Q: What does r2SCAN give for NbV₂C [Cmcm]?
A: The formation energy is -0.45 eV/atom.

Q: What does BLYP give for CaLaIrZn [Amm2]?
A: The density of states within about 0.2 eV of the Fermi level is 0.716 states/eV per atom and the mean Fermi velocity is 3.498 10⁵ m/s.

Task: estimate the PBEsol result for Sc₆OsRu₃Au₂ [I4mm].
Answer: density of states within about 0.4 eV of the Fermi level 0.430 states/eV per atom, shear modulus (Hill average) 65.51 GPa, Young's modulus (Hill average) 171.2 GPa, highest zone-centre vibration of the computed cell 324.7 cm⁻¹, energy of mixing from Sc3Ru2Au and Sc3Os2Au in the P4/mmm structure -1.023 meV/atom and Poisson's ratio (Hill average) 0.306

Q: What does PBEsol give for Te [Pm3̄m]?
A: The density of states within about 0.2 eV of the Fermi level is 0.574 states/eV per atom, the mean Fermi velocity is 15.51 10⁵ m/s and the energy relative to the P3121 structure is 20.01 meV/atom.

Task: estimate the optB88-vdW result for ZrRuNiMg [F4̄3m] (lattice fixed to that of ZrRuNiIn) (remark: doubtful).
Answer: largest spin moment on one atom 0.000 μB

Task: estimate the PBEsol result for MgScIrRh [F-43m] (remark: without LO-TO splitting).
Answer: highest zone-center phonon 315 cm-1

As measured, CuAlTe2 (I-42d) has a band gap of 2.06 eV.
Q: What does HSE06 give for chalcopyrite CuAlTe₂?
A: The theoretical band gap is 2.23 eV.

Q: What does HSE06 give for CsLiZnF₆ [P312] ([112̄0], [11̄00] shear strain component = +4.5%)?
A: The energy relative to the unstrained cell is -26.56 meV/atom and the shear stress is -0.165 GPa.

Task: estimate the BLYP result for KBrF₂ [P6₃/mmc] (lattice fixed to that of RbBrF₂) (remark: doubtful: it relaxed to a cell whose proportions differ from the given one's by over 8%).
Answer: theoretical band gap 2.25 eV

Task: estimate the MACE-MPA-0 (machine-learned potential) result for LaNbAl₄ [F4̄3m] (lattice fixed to that of ScNbAl₄).
Answer: lowest optical phonon at the zone centre (negative if imaginary) 125.7 cm⁻¹

Q: What does MS1 give for Pt₂NiIn [P4/mmm]?
A: The formation energy is -0.34 eV/atom.

Q: What does rev-vdW-DF2 give for Mg₃CdSTe₃ [R3m]?
A: The electron effective mass is 0.13 m_e.

Task: estimate the LDA result for TeS₂ [R3̄m] (-3% biaxial strain parallel to (0001), zero out-of-plane strain).
Answer: energy relative to the unstrained cell 18.54 meV/atom and mean in-plane stress, positive in tension -4.487 GPa

Task: estimate the PBEsol result for MoAl2 [Cmmm].
Answer: lowest optical phonon at the zone centre (negative if imaginary) 139.2 cm⁻¹

Task: estimate the HISS+SOC result for Sn3Hg2PbS6 [P-31m] (remark: doubtful: it relaxed to a cell whose proportions differ from the given one's by over 8%).
Answer: density of states within about 0.4 eV of the Fermi level 0.210 states/eV per atom and energy of mixing from SnHgS2 and SnPbS2 in the P-3m1 structure 40.32 meV/atom

Q: What does AM05 give for Mg6IrPd2 [P-3m1]?
A: The density of states within about 0.2 eV of the Fermi level is 0.370 states/eV per atom.

Task: estimate the r²SCAN-L result for Pd₂AgGa₂ [P3̄m1].
Answer: volume 17.4 Å³/atom

Q: What does MACE-MPA-0 (machine-learned potential) give for GaAlP2 [I-42d] (-1.5% biaxial strain in the (001) plane)?
A: The energy relative to the unstrained cell is 3.489 meV/atom and the mean in-plane stress, positive in tension is -1.813 GPa.

Q: What does PET-OMAD-S (machine-learned potential) give for LuTlTe2 [R-3m] (remark: without LO-TO splitting)?
A: The highest zone-center phonon is 125 cm-1.

Q: What does r2SCAN give for Pd₂CuSn₄ [R3̄m] (remark: without LO-TO splitting)?
A: The highest zone-center phonon is 214 cm-1.

Task: estimate the MS0 result for TaGa [Cmcm].
Answer: density of states within about 0.2 eV of the Fermi level 0.214 states/eV per atom and mean Fermi velocity 5.330 10⁵ m/s

Measurements on TiCo2Sn (Fm-3m) find an ordered moment of 1.03 μB (for Co, Moment per Co).
Task: estimate the MS2 result for full-Heusler TiCo₂Sn.
Answer: density of states within about 0.2 eV of the Fermi level 0.231 states/eV per atom, mean Fermi velocity 4.503 10⁵ m/s, spin polarisation near the Fermi level 99.88 % and largest spin moment on one atom 1.123 μB

Task: estimate the BEEF-vdW result for β-KrF₂ (at 2 GPa).
Answer: theoretical band gap 2.58 eV

Task: estimate the r²SCAN+SOC result for NaCu₃SSe [P3m1].
Answer: electron effective mass 0.28 m_e

Task: estimate the PET-OMat-S (machine-learned potential) result for MgGeN₂ [I4̄2d] (-3.6% equibiaxial strain in (110)).
Answer: volume 11.6 Å³/atom

Task: estimate the PBEsol result for MgBeSe₂ [Cm] (remark: without LO-TO splitting).
Answer: highest zone-center phonon 507 cm-1

Q: What does PBEsol give for Na2ZnSnCl6 [R3]?
A: The lowest optical phonon at the zone centre (negative if imaginary) is 69.07 cm⁻¹.

Task: estimate the PBEsol result for Sc3InN4 [Pmmm] (+1.2% biaxial strain in the (010) plane).
Answer: energy relative to the unstrained cell 3.932 meV/atom and mean in-plane stress, positive in tension 4.502 GPa

Task: estimate the r2SCAN result for Sc₆Se₃Te₂O [C2/m].
Answer: density 5.199 g/cm³, mean distance to the nearest neighbour 2.548 Å, lattice constant a 6.776 Å, lattice constant b 11.84 Å, lattice constant c 6.592 Å and β of the conventional cell 110.0 °

Task: estimate the PBEsol0 result for SrMgSe₂ [R3̄m] (+1.5% biaxial strain parallel to (0001), zero out-of-plane strain).
Answer: theoretical band gap 3.52 eV

Task: estimate the r2SCAN result for RbLiCdTe₂ [I4̄m2].
Answer: density 4.663 g/cm³, mean distance to the nearest neighbour 3.071 Å, lattice constant a 4.605 Å, lattice constant c 15.45 Å and mean distance from the Cd site to its 4 nearest neighbours 2.862 Å

Task: estimate the r2SCAN result for Mg₂Cd₃Se₅ [I4̄m2] (remark: without LO-TO splitting).
Answer: highest zone-center phonon 317 cm-1